Computed values

[DFT-HSE06] CuAgHgI4 (I-4, tetragonal): formation energy from the elements = -0.5 eV per atom
[PET-MAD-S 1.6+D3(BJ) (machine-learned potential)] α-As2Te3 (C2/m), +2% biaxial strain in the (001) plane (remark: without LO-TO splitting): top zone-centre optical mode = 197 cm^-1; vs measured: unstrained As2Te3 (alpha, monoclinic, C2/m): highest zone-centre phonon 200 cm⁻¹ (powder, 300 K, Raman spectroscopy)
[DFT-PBEsol] rocksalt gallium(II) telluride, -1% uniaxial strain parallel to [111]: cell volume per atom = 24 Å^3/atom; vs measured: unstrained GaTe (C2/m): volume 29.94 Å³/atom (diffraction)
[PET-MAD-S 1.6 (machine-learned potential)] Sr4Te3 (R-3m, rhombohedral), -2% uniaxial strain parallel to [11-20]: minimum optical phonon frequency ω_min at the Γ point (imaginary modes negative) = 37.15 cm^-1
[DFT-r2SCAN] TaZnBi (I4/mmm, tetragonal): minimum optical phonon frequency ω_min at the Γ point (imaginary modes negative) = 70.54 cm^-1
[rVV10] TaPd2 (Immm, orthorhombic), -2.25% uniaxial strain parallel to [001]: cell volume per atom = 16 Å^3/atom; vs measured: unstrained TaPd2 (Immm): volume 15.36 Å³/atom (diffraction)
[r2SCAN+rVV10] α-PtO2 (P-3m1): formation energy from the elements = -0.6 eV per atom; vs measured: PtO2 (phase not stated): formation enthalpy -133.3 kJ/mol
[DFT-HSE06] MgTiPtCu (F-43m, cubic), keeping the MgTiPtPd lattice: near-Fermi-level density of states (DOS, window half-width ≈ 0.2 eV) = 0.623 states/eV per atom, average Fermi velocity = 4.089 10⁵ m/s
[DFT-PBEsol] VRuAs (F-43m, cubic): cell volume per atom = 16 Å^3/atom
[r2SCAN+rVV10] NaMoTl2F6 (Fm-3m, cubic), (111) plane strained biaxially by +1%: cell volume per atom = 16 Å^3/atom; vs measured: unstrained NaMoTl2F6 (Fm-3m): volume 16.17 Å³/atom (diffraction)
[DFT-r2SCAN] ZrWGeSi3 (P4mm, tetragonal): phonon-limited in-plane resistivity ρab at 300 K = 16.92 uOhm cm, c-axis ρe-ph at 300 K = 34.03 uOhm cm, electron-phonon coupling constant λ = 0.436, electron mean free path λ (300 K) = 10.16 nm
[DFT-HSE06] Ag2CdSnTe4 (I-42m, tetragonal): formation energy from the elements = -0.3 eV per atom
[r2SCAN+D3(BJ)] PtS2 (platinum(IV) sulfide) (R-3m, rhombohedral): calculated min. direct gap = 1.199 eV
[rMGGAC] Cu2GaAlO4 (P-3m1) (remark: doubtful: the run may have ended in a false, metastable or unconverged electronic or spin state): calculated band gap = 1.8 eV; vs measured: CuAl0.5Ga0.5O2 (alloy, R-3m): band gap 2.84 eV (optical absorption)
[DFT-PBEsol] SrTl (Pm-3m, cubic), keeping the SrCd lattice: near-Fermi-level density of states (DOS, window half-width ≈ 0.2 eV) = 0.572 states/eV per atom, average Fermi velocity = 7.598 10⁵ m/s
[DFT-r2SCAN] AuCuSb2 (Amm2, orthorhombic): electron-phonon coupling constant λ = 0.385, electron mean free path λ (300 K) = 11.59 nm
[PET-MAD-S 1.6 (machine-learned potential)] Mg3HgZn4Se8 (P3m1): formation energy from the elements = -1.0 eV per atom
[DFT-r2SCAN] HfSi2GeO8 (Cmm2, orthorhombic): direction-averaged hole mass mh (harmonic mean) = 1.689 m_0
[DFT-PBEsol] Sr2ScTaO6 (P4/mmm, tetragonal): elastic constant C33 = 355.3 GPa, elastic constant C44 = 84.83 GPa, polycrystalline Poisson's ratio ν (Hill average) = 0.248, longitudinal sound speed in the polycrystalline material = 6.866 km s⁻¹, transverse sound velocity vt of the polycrystalline aggregate = 3.974 km s⁻¹, θD^el = 556.4 K
[optB88-vdW] ZrS (zirconium monosulfide) (P4/nmm, tetragonal), (110) plane strained biaxially by -1.6% (remark: doubtful): average Fermi velocity = 4.813 10⁵ m/s
[GW (G₀W₀@HSE06)] NaS (sodium disulfide) (P-1, triclinic), keeping the NaSe lattice: calculated min. direct gap = 4.197 eV
[DFT-HSE06] K3La2TbS6 (C2/m, monoclinic): maximum local spin moment = 5.900 μB
[DFT-r2SCAN] VW2NbSi8 (P4/mmm): near-Fermi-level density of states (DOS, window half-width ≈ 0.4 eV) = 0.255 states/eV per atom
[BEEF-vdW] KLaTi2O6 (Imm2, orthorhombic): minimum optical phonon frequency ω_min at the Γ point (imaginary modes negative) = -141.7 cm^-1
[mBEEF] Pb2BiNbO6 (P4/mmm, tetragonal): formation energy from the elements = -1.6 eV per atom
[PET-OMat-S (machine-learned potential)] Hf3Zn (Pm-3m, cubic): cell volume per atom = 20 Å^3/atom
[LAK] Ba2ZrTiN4 (P4mm), +1.2% biaxial strain in the (001) plane: calculated min. direct gap = 1.407 eV
[DFT-r2SCAN] CdZnIn4O8 (R3m), +1.6% biaxial strain in the (0001) plane, other dimensions held (remark: doubtful: two programs disagree under PBEsol): energy difference ΔE with respect to the unstrained lattice = 7.483 meV/atom
[DFT (LDA)] Au3Ge (Pm-3m, cubic): cell volume per atom = 17 Å^3/atom
[PET-OMat-S (machine-learned potential)] Sr2BN2Cl (R-3m): K0 = 45 GPa
[DFT-HSE06] BeCu2SnTe4 (I-4, tetragonal), -2.4% uniaxial strain parallel to [100]: cell volume per atom = 27 Å^3/atom
[DFT-PBEsol] La3Tl3Se2STe3 (Cm, monoclinic): cell volume per atom = 33 Å^3/atom